When chalcopyrite magnesium silicon arsenide is calculated with PBEsol (remark: without LO-TO splitting), the highest Γ-point phonon frequency is 389 1/cm.

We ran PBEsol on YNbSi (P4/nmm, tetragonal) and found that its lattice parameter a is 3.963 Å, its c is 7.705 Å, its ρ is 5.761 g/cc and its average nearest-neighbour interatomic distance is 2.785 Å.

We ran rVV10 on GaSeF (R3m, rhombohedral) (under 6 GPa) and found that its cell volume per atom is 19.1 Å³/atom.

When W4RhAl5 (P4/m, tetragonal) (using the Ru4RhAl5 cell parameters) is calculated with r2SCAN, the average nearest-neighbour interatomic distance is 2.504 Å and the mean distance between the tungsten site and the 8 closest atoms is 2.614 Å.

When RbNaMgO2 (C2/c, monoclinic) ((001)-plane biaxial strain: -1.5%) is calculated with evGW0@r²SCAN, the calculated lowest direct band-gap energy E_dir is 5.465 eV.

When TiW (P4/nmm) is calculated with r2SCAN, the in-plane ρ_0 × λ (⊥ c) is 5.555 10⁻¹⁶ Ω m² and the out-of-plane (c-axis) ρλ product is 10.30 10⁻¹⁶ Ω m².

When pseudocubic Si3P4 (P-43m) (+1.5% biaxial strain in the (110) plane) is calculated with vdW-DF, the cell volume per atom is 20.5 Å³/atom.

When Swarts reagent (Ama2, orthorhombic) (under 0.5 GPa) is calculated with GW (G0W0@PBEsol), the calculated electronic band gap is 6.79 eV. In the lab, SbF3 (Ama2) at ambient pressure shows an optical gap of 4.3 eV (UV-vis-NIR absorption edge).

When Pd3Cu5 (Cmmm, orthorhombic) (uniaxial strain ∥ [001]: +2.4%) is calculated with SCAN+rVV10, the density of states N(E) averaged over approximately E_F ± 0.2 eV is 0.369 states/eV per atom.

When TiReS3Se (P3m1) is calculated with r²SCAN+D3(BJ)+SOC, the density of states N(E) averaged over approximately E_F ± 0.2 eV is 0.526 states/eV per atom, the max. atomic spin moment m_s is 0.497 μB and the largest single-atom μ_orb (magnitude) is 0.139 μB.

When AuCrS2 (R-3m, rhombohedral) ((10-10)-plane biaxial strain: +2%) is calculated with HSE06, the strain along the (10-10) plane normal is -1.756 %.

We ran SevenNet-l3i5 (machine-learned potential) on A15 Ta3Ge and found that its wavenumber of the lowest-lying optical phonon at the Brillouin zone centre (negative if imaginary) is 81.63 1/cm.

When NbWS4 (P2/m, monoclinic) is calculated with r²SCAN+rVV10, the density of states N(E) averaged over approximately E_F ± 0.4 eV is 0.456 states/eV per atom.

When Cs2KMoBr3F3 (Fmm2, orthorhombic) is calculated with r²SCAN+D3(BJ)-ATM (remark: doubtful: the cell and its end members may not have kept one structure), the energy of mixing ΔE_mix (reference states: Cs2KMoBr6 and Cs2KMoF6, both in space group Fm-3m) is 60.54 meV atom⁻¹.

We ran r²SCAN+SOC on Au3Sn (Pmmn, orthorhombic) and found that its density of states N(E) averaged over approximately E_F ± 0.2 eV is 0.243 states/eV per atom.

We ran PBEsol on PbSiGe2 (Pmm2, orthorhombic) (remark: metallic, and in good metals electrons carry most of the heat; the lattice part leaves out scattering by electrons, so may be too high) and found that its wavenumber of the lowest-lying optical phonon at the Brillouin zone centre (negative if imaginary) is 48.20 1/cm, its mean phonon thermal conductivity κ_ph at a temperature of 300 K is 17.56 W m⁻¹ K⁻¹ and its average lattice thermal conductivity of the isotopically pure crystal at room temperature is 18.40 W m⁻¹ K⁻¹.